DFT results

HSE06 run on BaNb2O6 in Pbam finished: calculated E_g (direct) = 4.72 eV, calculated band gap with SOC = 4.13 eV, density = 5.60 g/cm^3, formation energy with respect to competing phases = -52 meV atom⁻¹ [expt.: BaNb2O6 (phase not stated): density = 5.44 g/cm³; BaNb2O6 (C2221): band gap = 3.77 eV (powder, diffuse reflectance)]
HSE06 run on WMoS4 in Pmma finished: calculated E_g (direct) = 2.06 eV [expt.: WMoS4 (alloy, P63/mmc): smallest direct gap = 1.85 eV (photoluminescence)]
HSE06 run on Cu4Mo5O17 in P-1, #2 finished: calculated E_g (direct) = 1.70 eV
HSE06 run on Na2CuSb in Cmcm, #63 finished: calculated E_g (direct) = 1.26 eV